With rev-vdW-DF2, we obtain for monoclinic Sr₂VNbO₆ (C2/m, #12) (non-spin-polarized) a near-Fermi-level density of states (DOS, window half-width ≈ 0.4 eV) of 0.368 states/eV per atom. Calculations on C15 LaNi₂ (Fd3̄m, #227) with DFT-PBEsol yield an atomic volume of 15.8 Å3/atom. Measurements on it find a volume of 16.56 Å³/atom (diffraction). Calculations on tetragonal MgSc₂Rh (P4/mmm, #123) with MACE-MPA-0 (machine-learned potential) (remark: without LO-TO splitting) yield a highest phonon wavenumber at q = 0 (without LO–TO splitting) of 215 cm^-1. With DFT (r2SCAN), we obtain for tetragonal ordered In₀.₄Al₀.₆As₀.₈Sb₀.₂ (I4̄m2, #119) a me* of 0.10 m_0. With G0W0+BSE, we obtain for tetragonal Pb₂AgCuS₂F₂ (P4̄m2, #115) a binding energy Eb of the lowest-energy direct exciton of 0.281 eV and an energy of the first bright exciton of 1.637 eV. Calculations on tetragonal Fe₅CoPd₂Ni₂ (P4/mmm, #123) (biaxial ε∥ = -2%, (001) plane) with DFT (r2SCAN) yield a magnetic moment per atom of 1.88 μ_B/atom. Calculations on trigonal NbReSTe₃ (P3m1, #156) with DFT (LDA) yield a near-Fermi-level density of states (DOS, window half-width ≈ 0.2 eV) of 0.986 states/eV per atom. With DFT-PBEsol, we obtain for cubic MoCu₃Te₄ (P4̄3m, #215) a cell parameter a of 5.774 angstrom, a mass per unit volume of 6.877 g cm⁻³ and a mean NN distance of 2.556 angstrom. Calculations on Cd2ZnSSe2 (Cmc21) with Stillinger-Weber (force field) yield an atomic volume of 24.9 Å3/atom. With M05-2X, we obtain for rhombohedral La₂PbI₂ (R3̄m, #166) (biaxial ε∥ = +1%, (001) plane) a computed Eg (direct) of 3.129 eV and an optical transition energy (median) of 6.087 eV. Calculations on cubic LiLuPdGe (F4̄3m, #216) with hybrid DFT (HSE06) yield a ΔHf of -0.84 eV per atom. With GW (G₀W₀@r2SCAN), we obtain for SnSi4C5 (P3m1) a computed Eg of 1.58 eV. With rVV10, we obtain for monoclinic C₁₄H₄Te₁₂ (P2₁, #4) a ΔHf of 0.62 eV per atom. With DFT (LDA), we obtain for hexagonal FeB (P6̄m2, #187) a near-Fermi-level density of states (DOS, window half-width ≈ 0.2 eV) of 0.429 states/eV per atom and a mean magnitude of the group velocity on the Fermi surface of 3.711 10⁵ m/s. With hybrid DFT (HSE06), we obtain for orthorhombic Ir₃Fe₃Cu₂ (Cmmm, #65) an atomic volume of 13.2 Å3/atom. With BEEF-vdW, we obtain for tetragonal Mg₂AgAlTe₄ (I4̄2m, #121) a me* of 0.15 m_0.